Simulation summary

crystal & space group & system & method & result & measured \\
\hline
AlB2-type ZrB₂ & - & - & SOGGA & calculated bandgap energy 0.0 eV & - \\
ScPt2Hg & P4/mmm & - & DFT (r2SCAN) & enthalpy of formation -0.7 eV/atom & - \\
ZnWO₄ & No. 1 & - & hybrid DFT (HSE06) & volume 12 A^3/atom & ZnWO4 (P2/c): volume = 11.07 Å³/atom (293 K, diffraction) \\
Cd₆Cu & No. 148 & - & HSE12s & volume 21 A^3/atom & - \\
MgSiO₃ & No. 61 & +1.5% [010]/[001] shear strain & hybrid DFT (HSE06) & calculated bandgap energy 6.7 eV & unstrained MgSiO3 (enstatite, Pbca): band gap = 8.8 eV (300 K, normal-incidence specular reflectance) \\
TiO₂ & No. 136 & in the unit cell of SnO₂ & DFT (PBEsol) & elastic tensor component C33 235.8 GPa; elastic tensor component C44 83.82 GPa; Poisson's ratio from the Hill-averaged bulk and shear moduli 0.171; polycrystalline longitudinal sound velocity 7.188 km/s; transverse elastic wave velocity in the polycrystal 4.528 km/s; Debye temperature ΘD from the average sound velocity 644.2 K & unstrained TiO2 (P42/mnm): C33 = 484 GPa (single crystal, 300 K), Poisson's ratio = 0.28 (296 K, purity 99.6%, sample density 4.01 g/cm3), longitudinal speed of sound = 9.26 km/s (Voigt-Reuss-Hill average of measured elastic constants), transverse speed of sound = 5.14 km/s (Voigt-Reuss-Hill average of measured elastic constants); unstrained TiO2 (rutile, P42/mnm): C44 = 124.43 GPa (single crystal, 298 K), Debye temperature = 752 K (350 to 700 K, calorimetric, average from high-temperature heat capacity, heat capacity Debye fit) \\
BaZn₂Si₂O₇ & No. 63 & +4.5% [100]/[001] shear strain & DFT (PBEsol) & directionally averaged hole effective mass (harmonic mean) 2.527 m₀; 50th-percentile optical transition energy 10.78 eV; E(ε) − E(0) 4.454 meV/atom; σ_shear 2.249 GPa & - \\
C40 TiSi₂ & No. 180 & under uniaxial strain of +1.5% in the [11̄00] direction, other dimensions fixed & DFT (r2SCAN) & mean NN distance 2.568 Å; shortest bond length from Ti to its first coordination sphere 2.588 Å; longest center-to-vertex distance in the Ti coordination polyhedron 2.802 Å & - \\
Pb3CdSe4 & I4/mmm & at 4 GPa & GFN1-xTB (tight binding) & volume 25 A^3/atom & - \\
MgCo₄Ga₃ & No. 166 & - & DFT (r2SCAN) & enthalpy of formation -0.2 eV/atom & - \\
PbCd₂SSe₂ & No. 156 & - & DFT (PBEsol) & volume 23 A^3/atom & - \\
Fe₈Pt₆CoPd & No. 2 & 5 GPa & hybrid DFT (HSE06) & mean density of states in a window of roughly ±0.4 eV centred on EF 0.209 states/eV per atom; spin polarization around the Fermi energy -19.81 %; largest atomic spin magnetic moment 3.558 μB & - \\